{"formula": "calcium bismuth selenide (Ca2Bi2Se5)", "sg": "P-3m1", "case": "(0001) surface plane", "xc": "r2SCAN+rVV10", "VBM depth below vacuum [eV]": 6.33}
{"formula": "perovskite HoO3V", "expt.": "volume 11.35 Å³/atom (diffraction)", "xc": "r2SCAN+U", "V/N [A^3/atom]": 11.1}